| Compound | Space group | Case | Method | Remark | Result | measured |
|---|---|---|---|---|---|---|
| Sm(SeO3)F | P21/m | - | HSE06 | 4f levels left out | calculated VBM–CBM gap 5.56 eV | - |
| W2C (ditungsten carbide) | Pnma | - | r2SCAN | - | formation energy from the elements 0.01 eV per atom | W2C (hexagonal): formation enthalpy -26.4 kJ/mol, or -0.0912 eV/atom (298 K) |
| NiAs-type titanium monoantimonide | P63/mmc | - | PBE | - | average volume per atom 22.2 A^3/atom | volume 22.91 Å³/atom (diffraction) |
| Cr3MgCs4Br12 | Im-3 | - | r2SCAN | - | total magnetic moment per atom 0.60 μB/atom | - |
| Pd2Ir3Th3 | Cmcm | - | PBE | - | total magnetic moment per atom 0.00 μB/atom | - |
| BiMg | R-3m | - | r2SCAN+rVV10 | - | total magnetic moment per atom 0.00 μB/atom | - |
| calcite-type GaBO3 | R-3c | - | PBEsol, Reuss's bound at 300 K | - | BR (300 K, PBEsol) 187 GPa | - |
| Ni3TeO6 (nickel orthotellurate) | R-3 | - | r2SCANh | - | formation energy from the elements -1.32 eV per atom | Ni3TeO6 (R3): formation enthalpy -1265 kJ/mol (powder, 298 K, transpiration vapour pressure) |
| LiNiVO4 (lithium nickel vanadate) | Imma | element: Ni | PBEsol+U+V | - | average linear-response Hubbard U 8.30 eV; mean extended Hubbard parameter V for metal–ligand pairs (linear response) 1.04 eV; d character of the VBM (PBEsol+U+V) 12 % | - |
| Hf3GeB5 | P-6m2 | - | PBE | - | mass per unit volume 10.59 g/cm3; formation energy ΔEcp relative to the most competing phases 43 meV/atom; crystal binding energy relative to isolated atoms 6.90 eV per atom; total DOS at the Fermi energy 0.13 per eV per atom | - |
| CrMnMg2Te4 | I-42m | - | PBE | - | mass per unit volume 4.23 g/cm3; formation energy ΔEcp relative to the most competing phases 147 meV/atom; crystal binding energy relative to isolated atoms 2.96 eV per atom; total DOS at the Fermi energy 0.57 per eV per atom | - |
| O3-lithium chromium oxide | - | - | HSE06 | - | calculated VBM–CBM gap 5.01 eV | - |
| Al2Se3 | Cmc21 | - | HSEsol | - | calculated Eg^dir 3.38 eV; mass per unit volume 3.91 g/cm3; formation energy ΔEcp relative to the most competing phases 41 meV/atom | Al2Se3 (wurtzite, P63mc): band gap 3.1 eV (298 K); Al2Se3 (α): density 3.91 g/cm³ |
| Lu2AgCuSe4 | P2/m | - | r2SCAN | - | average volume per atom 22.8 A^3/atom | - |
| Ti2LiCl6 | P-1 | - | r2SCAN+U+rVV10 | - | mass per unit volume 2.67 g/cm3 | - |
| PtNiCr2 | I4/mmm | - | PBE | - | site magnetic moment (max.) 2.24 μB; magnetisation μ0M 0.00 T; magnitude of the spin polarisation P at the Fermi energy 0.0 % | - |